First-principles data

| Formula | Symmetry | System | Functional | Remark | Average volume per atom [Å^3/atom] | expt. |
|---|---|---|---|---|---|---|
| Bi$_{2}$Te$_{3}$ | R$\bar{3}$m, #166 | (0001) plane strained biaxially by -1.6% | GFN1-xTB (tight binding) | - | 29.9 | unstrained Bi2Te3 (R-3m): volume = 33.95 Å³/atom (diffraction) |
| Sn$_{3}$HfS$_{3}$Se$_{5}$ | Pm, #6 | (001) plane strained biaxially by -2.25% | SevenNet-0+D3(BJ) (machine-learned potential) | - | 23.8 | - |
| MoWS$_{2}$Se$_{2}$ | Pm, #6 | - | PBE+D3(BJ) | - | 18.4 | - |
| AlIn$_{2}$P$_{2}$As | P3m1, #156 | - | PBE+D4 | - | 24.7 | - |
| In$_{2}$NP | P$\bar{3}$m1, #164 | - | DFT-PBEsol | - | 16.4 | - |
| Y2O3 | P42/mcm | - | MACE-MPA-0 (machine-learned potential) | - | 16.4 | Y2O3 (Ia-3): volume = 14.81 Å³/atom (diffraction) |
| In$_{7}$Cu$_{3}$Ni$_{4}$ | P3m1, #156 | - | DFT-PBE | doubtful | 20.3 | - |
| MnNi$_{6}$O$_{8}$ | R$\bar{3}$m, #166 | (0001) plane strained biaxially by +1% | PET-OMat-S (machine-learned potential) | - | 10.1 | unstrained MnNi6O8 (Fm-3m): volume = 9.60 Å³/atom (diffraction) |
| InVN2Cl2 | Cm | -1% biaxial strain in the (100) plane | DFT (LDA) | - | 17.2 | - |
| SnZnP$_{2}$ | P$\bar{4}$m2, #115 | - | optB88-vdW | - | 23.6 | - |
| Co3PdSi4 | R3 | at 4 GPa | DFT-PBEsol | - | 11.2 | - |
| CdZn2P2 | P-42m | at 5 GPa | WC | - | 18.3 | - |